Calculated properties

At the DFT-r2SCAN level, KNiMnS3 (P21/m) shows an atomic volume of 21.6 Å3/atom.

At the r²SCAN+rVV10 level, C6H8FNO2 (P212121) shows an atomic volume of 7.8 Å3/atom. As measured, C6H8FNO2 (P212121) has a volume of 8.30 Å³/atom (150 K, diffraction).

At the DFT-r2SCAN level, Y2Cu4AlSi3 (P-4m2) shows an atomic volume of 15.8 Å3/atom.

According to DFT-r2SCAN, Ca5In4Ga (P4/mmm) has an atomic volume of 27.5 Å3/atom.

According to DFT-r2SCAN, Na3AsF6 (P21/c) has an atomic volume of 13.1 Å3/atom.

According to DFT-r2SCAN, CaCo4B4 (P42/n) has an atomic volume of 10.0 Å3/atom.

According to DFT-r2SCAN, MgRh2B2 (I4/mmm) has an atomic volume of 11.6 Å3/atom.

According to DFT-r2SCAN, Hf2Be17 (P63/mmc) has an atomic volume of 9.2 Å3/atom.

At the DFT-r2SCAN level, RbInCr2O8 (C2/m) shows an atomic volume of 16.9 Å3/atom.

According to DFT-r2SCAN, CrMn2Pt9 (P4/mmm) has an atomic volume of 14.9 Å3/atom.

At the DFT-r2SCAN level, Y2ZnIn2 (C2/m) shows an atomic volume of 24.7 Å3/atom.

According to DFT-r2SCAN, Ba2Mg3AlSn4 (P-4m2) has an atomic volume of 28.7 Å3/atom.

At the r²SCAN+rVV10 level, C15H18O2 (P-1) shows an atomic volume of 9.0 Å3/atom.

At the DFT-r2SCAN level, La6Ge2Si (Immm) shows an atomic volume of 30.0 Å3/atom.

According to DFT-r2SCAN, HgOs2F11 (C2/m) has an atomic volume of 16.5 Å3/atom.

At the r²SCAN+U level, CsGaVF6 (P312) shows an atomic volume of 18.1 Å3/atom.

According to DFT-r2SCAN, Na2SrAl4Si4O16 (Iba2) has an atomic volume of 12.9 Å3/atom. In experiments on it, the volume is 12.84 Å³/atom (diffraction).

According to r²SCAN+rVV10, Rb3AcPu2S6 (C2/m) has an atomic volume of 29.8 Å3/atom.

According to DFT-r2SCAN, Tm6Cu16Al7 (Fm-3m) has an atomic volume of 15.4 Å3/atom.

At the r²SCAN+U level, Sr2BiFeO5 (Cmc21) shows an atomic volume of 15.7 Å3/atom.

According to DFT-r2SCAN, Au5GeSb4 (I4/mmm) has an atomic volume of 22.5 Å3/atom.

According to r²SCAN+rVV10, Nb2TeSe3 (P-6m2) has an atomic volume of 23.8 Å3/atom.

At the r²SCAN+rVV10 level, C2H4N6O4 (P-1) shows an atomic volume of 9.9 Å3/atom. In the lab, C2H4N6O4 (P-1) shows a volume of 10.45 Å³/atom (153 K, diffraction).

According to DFT-r2SCAN, CsTmP4O12·6H2O (C2/c) has an atomic volume of 11.0 Å3/atom. Experiment gives CsTmP4O12·6H2O (C2/c) a volume of 11.15 Å³/atom (diffraction).